formula; symmetry; system; experiment; functional; result
Sr2Na4SiAs4; Cc, monoclinic; -; -; HSE06; "computed lowest direct bandgap 1.26 eV; computed electronic band gap Eg with SOC included 1.21 eV; ρ 3.37 g/cc; energy relative to competing phases -13 meV/atom"
Ca3CdO4; Cmmm; -; -; r2SCAN; high-frequency dielectric constant ε∞ (r2SCAN) 3.88
MgCs4I6; Im-3m, cubic; -; -; r2SCAN+rVV10; net spin moment 0.00 μB per atom
thortveitite-type scandium disilicate; -; temperature: 300; thermal conductivity 9.3 W/(m K) (polycrystal, 295 K, steady-state thermoreflectance); Boltzmann equation in r2SCAN; "average κL at 300 K (BTE, r2SCAN) 10.05 W/mK; minimum over directions of the r2SCAN lattice thermal conductivity (LTC) at 300 K 9.32 W/mK; maximum-to-minimum directional phonon thermal conductivity ratio at 300 K from the r²SCAN functional 1.19; mean phonon Γ/ω (r2SCAN, 300 K) 1.8 %; relative coherence contribution to the lattice thermal conductivity at 300 K (BTE, r2SCAN) 4.09 %"
TlBaAg2Te4; I4mm; -; -; r2SCAN+rVV10; net spin moment 0.00 μB per atom
Al2FeSe4; P-3m1, trigonal; -; -; HSE06; computed lowest direct bandgap 2.15 eV
cubic perovskite barium tin oxide; -; -; smallest direct gap 3.57 eV (cubic perovskite, single crystal, 300 K, STEM-EELS), density 7.24 g/cm³; r2SCANh; "computed lowest direct bandgap 3.01 eV; ρ 7.23 g/cc; energy relative to competing phases -38 meV/atom"
K4PdP2O8; P-1, triclinic; -; -; BSE on r2SCAN; "O K-edge linear dichroism 3.32 Mb; BSE core-exciton binding energy of the first O K-edge peak 2.8 eV"
X2-scandium oxyorthosilicate; -; -; -; BSE on r2SCAN; "O K-edge linear dichroism 1.29 Mb; BSE core-exciton binding energy of the first O K-edge peak 1.5 eV"
Heusler InMnCu2; -; -; -; r2SCAN; computed band gap 0.00 eV
Bi2Se3O10; C2/c, monoclinic; -; -; r2SCANh; εs 15.1
CaSc2O4; Fd-3m; -; -; r2SCAN; computed lowest direct bandgap 4.55 eV